Within N12, Ir₆Zn₃ZrAl₂ intermetallic in #71 is found to have a V/N of 14 Å^3/atom. Within r²SCAN, β-Y2NCl3 in C2/m is found to have a V/N of 23 Å^3/atom. As measured, it has a volume of 21.86 Å³/atom (diffraction). Within HSEsol, CaYCuAl intermetallic in #216 is found to have a V/N of 23 Å^3/atom. iron boride (FeB) in #63 was studied in r2SCAN+rVV10, where its V/N equals 8 Å^3/atom. Experiment gives FeB (Pnma) a volume of 8.23 Å³/atom (300 K, diffraction). CuIn in P63/mmc (-3% uniaxial strain along [1-100]) was studied in LDA, where its V/N equals 18 Å^3/atom. nickel copper telluride (NiCuTe) in #216 (at 20 GPa) was studied in r²SCAN, where its V/N equals 14 Å^3/atom. TiTa2Nb3 in P4/mmm (-1.5% uniaxial strain along [110]) was studied in CHGNet 0.3.0 (machine-learned potential), where its V/N equals 18 Å^3/atom. Within PET-MAD-S 1.6 (machine-learned potential), Cd₂AsI in #122 is found to have a V/N of 34 Å^3/atom. Ga₃AlPAs₃ in #25 was studied in GFN1-xTB (tight binding), where its V/N equals 23 Å^3/atom. D022 TaNi3 in I4/mmm (-1.2% biaxial strain in the (100) plane) was studied in HSE06, where its V/N equals 12 Å^3/atom. When unstrained TaNi3 (I4/mmm) is measured, the volume is 12.26 Å³/atom (diffraction). Au₂ZnSiTe₄ in #82 was studied in PBEsol, where its V/N equals 29 Å^3/atom. zinc-blende MgTe (-0.8% biaxial strain in the (001) plane) was studied in optB88-vdW, where its V/N equals 34 Å^3/atom. Experiment gives unstrained MgTe (P63mc) a volume of 32.42 Å³/atom (diffraction). zirconium tantalum niobium germanide (ZrTaNb₂Ge₂) in #99 was studied in HSE06, where its V/N equals 18 Å^3/atom. tin germanide (SnGe) in #156 was studied in PBEsol, where its V/N equals 29 Å^3/atom. KTlTeSe4 in Cm (+0.8% biaxial strain in the (001) plane) was studied in r²SCAN, where its V/N equals 31 Å^3/atom. In₂GaP₂As in #119 (-1.5% biaxial strain in the (001) plane) was studied in LDA, where its V/N equals 24 Å^3/atom.